With rev-vdW-DF2, we obtain for AlTeF in P-1 a calculated band gap of 1.88 eV.

With mBJ, we obtain for rhombohedral LaTlS2 in R-3m, #166 a calculated band gap of 2.41 eV.

With evGW@r²SCAN, we obtain for tetragonal Ca2SnGeO6 in I4/m, #87 a calculated band gap of 5.10 eV.

Calculations on Tl2SnF2Cl4 in C2/m (-1% biaxial strain in the (001) plane) with HSE06 hybrid DFT yield a calculated band gap of 3.91 eV.

Calculations on GaAl2N3 in Imm2 with GGA-PBEsol yield a calculated band gap of 3.20 eV. Experiment gives GaAl2N3 (alloy, P63mc) a band gap of 4.87 eV (film, optical transmittance and reflectance).

Calculations on orthorhombic VCo5Ga6 in Immm, #71 (+3% biaxial strain parallel to (010)) with GGA-PBEsol yield a calculated band gap of 0.00 eV.

With rev-vdW-DF2, we obtain for orthorhombic Ba3SSe2 in Immm, #71 a calculated band gap of 1.96 eV.

Calculations on triclinic C8H8ClNO6 in P-1, #2 (under 4 GPa) with rVV10 yield a calculated band gap of 2.13 eV.